Calculated properties

AM05 predicts that InGa2AlSb4 (R3m) has a computed band gap of 0.00 eV.

HSE06+D3(BJ) predicts that InSe2 (C2/m, No. 12) has a computed band gap of 0.90 eV.

rSCAN gives TlK2RbBr4 (P2/m, No. 10) a computed band gap of 4.13 eV.

HSE gives SnMo6Ge (Pm-3, No. 200) a computed band gap of 0.00 eV.

r²SCAN predicts that 1T-VTe2 (P-3m1) has a computed band gap of 0.00 eV.

sX-LDA predicts that HgAg2GeSe2Te2 (Fmm2, No. 42) (-1.5% uniaxial strain along [100]) has a computed band gap of 0.00 eV.

r²SCAN predicts that Zn2Sn2As3Sb (C2) (-2.4% biaxial strain in the (001) plane) has a computed band gap of 0.18 eV.

HSE12s predicts that MoCrV10 (C2/m, No. 12) (remark: doubtful: it relaxed to a cell whose proportions differ from the given one's by over 8%) has a computed band gap of 0.00 eV.

DFT-LDA gives GaAl3N4 (P3m1) (at 5 GPa) a computed band gap of 3.59 eV. Measurements on Al0.75Ga0.25N (alloy, wurtzite, P63mc) find a band gap of 5.25 eV (film, 300 K, deep-UV photoluminescence).

evGW@r2SCAN gives Ga3BP4 (R3m, No. 160) (+2% uniaxial strain along [0001]) a computed band gap of 1.85 eV.

DD-RSH-CAM predicts that BiLiTe2 (R-3m, No. 166) has a computed band gap of 1.48 eV.

N12-SX predicts that Sr2Ge4Sb3As (Cm) (on the lattice of Sr2Sn4Sb3As) has a computed band gap of 0.23 eV.

r²SCAN gives Pb2Zn2S3Te (R3m) (on the lattice of Cd2Zn2S3Te) a computed band gap of 0.55 eV.

HSE predicts that Hg3MgSeTe3 (R3m, No. 160) (+1.6% biaxial strain in the (0001) plane, other dimensions held) has a computed band gap of 0.19 eV.

GW (G0W0@HSE06) predicts that CuBS2 (I-42d, No. 122) (+3% biaxial strain in the (110) plane) has a computed band gap of 2.91 eV. In experiments on CuBS2 (I-42d), the optical gap is 3.61 eV (at an unstated temperature, by diffuse reflectance, on a powder).

HSE predicts that Tl2AgAsS2 (I-4m2, No. 119) (at 1 GPa) has a computed band gap of 0.00 eV.

HSE predicts that Au5In (P-6m2) has a computed band gap of 0.00 eV.

GGA-PBEsol predicts that ZrHf3S8 (P2/m, No. 10) (remark: doubtful: the cell's symmetry or starting geometry may have kept it from a lower structure) has a computed band gap of 0.26 eV.

r2SCAN+D3(BJ) predicts that RbNaTeCl6 (P312) (-2.4% uniaxial strain along [1-100]) has a computed band gap of 3.36 eV.

HSE gives ZrSi3CGe3 (Amm2, No. 38) a computed band gap of 0.00 eV.

r2SCAN+D3(BJ)-ATM gives Y3Bi5O4 (C2) (on the lattice of Y3Sc5O4) a computed band gap of 0.00 eV.

HSE06+D3(BJ) gives PoTeSe4 (P2/m, No. 10) (+1.8% shear strain between [100] and [010]) a computed band gap of 0.63 eV.

HSE gives Ta2Ti (I4/mmm, No. 139) (remark: doubtful: it relaxed to a cell whose proportions differ from the given one's by over 8%) a computed band gap of 0.00 eV.

HSE gives Ru6GeSi2 (P-62m, No. 189) a computed band gap of 0.00 eV.